Mg₄La₃Sr (I4₁/amd, #141) / DFT-r2SCAN / E_f -0.09 eV atom⁻¹
AlHg₇ (Fm-3m, #225), cell parameters taken from Au₇Al / DFT-r2SCAN / mean nearest-neighbor separation 2.899 angstrom / mean Hg-site bond distance (CN = 12) 2.899 angstrom
SnSiAs₂ (I-42d, #122) / mBEEF / volume 24.3 Å3/atom
CoTi₂ (I4/mmm, #139), uniaxially strained by +2.4% along [110] / HSE03 / volume 15.0 Å3/atom [lab value: unstrained CoTi2 (Fd-3m): volume 12.70 Å³/atom (diffraction)]
Ir2ZnGa (Fm-3m) / DFT (LDA) / density of states within about 0.2 eV of the Fermi energy 0.236 states/eV per atom / mean magnitude of the group velocity on the Fermi surface 9.867 10⁵ m/s
PdFeS₂ (P-6m2, #187), cell parameters taken from VPdS₂ / DFT-PBEsol / magnetization M 0.43 μB/atom
GdNiO2 (P4/mmm) / HISS / elastic stiffness coefficient c13 49.74 GPa / elastic stiffness coefficient c33 310.0 GPa / elastic stiffness coefficient c44 32.00 GPa / maximum site-projected spin moment 6.962 μB / Voigt-Reuss-Hill Poisson ratio ν_VRH 0.318 / aggregate compressional wave velocity VP 5.589 km s⁻¹
PbCoRh₂ (I4/mmm, #139) / DFT-PBEsol / E_f 0.14 eV atom⁻¹
elemental selenium (Se) (C222₁, #20), -3% strain along [010], no Poisson relaxation / DFT (LDA) (remark: doubtful: it relaxed to a cell whose proportions differ from the given one's by over 8%) / energy relative to the unstrained structure 4.722 meV/atom / uniaxial stress σ (positive in tension) -1.812 GPa
Hf3PtS8 (P-3m1) / TM / electron effective mass 0.61 m_e
Ru3ZnSn2 (P4/mmm), at 9 GPa / DFT-r2SCAN / volume 14.8 Å3/atom
C₂₈H₁₂F₄N₄O₂S₂ (P-1, #2), pressurized to 3 GPa / r²SCAN+D3(BJ) / lattice constant a 6.459 angstrom / length of lattice vector b 7.544 angstrom / lattice parameter c 11.24 angstrom / calculated density 1.925 g/cm^3 / mean nearest-neighbor separation 1.235 angstrom / shortest N–neighbor distance in the first coordination shell 1.156 angstrom [lab value: C28H12F4N4O2S2 (P-1): a = 7.971, b = 11.72, c = 7.066 Å (single crystal, 298 K, single-crystal X-ray diffraction, on the paper's own axes)]
WTl₆O₁₂ (R-3, #148), +6.75% shear deformation between [11-20] and [0001] / DFT-r2SCAN / calculated band gap Eg 0.52 eV
Zn4S2SeTe (P3m1) / DFT-PBEsol (remark: doubtful: the gap is so narrow that the bands may be inverted) / electron effective mass 0.12 m_e
As₄Te₃ (R-3m, #166) / DFT-PBEsol / volume 24.9 Å3/atom
NiLaMg₂Ba (P4/mmm, #123) / DFT-PBEsol / calculated density 4.526 g/cm^3 / mean nearest-neighbor separation 2.799 angstrom / lattice constant a 5.265 angstrom / lattice parameter c 5.075 angstrom / mean Ni-site bond distance (CN = 6) 2.601 angstrom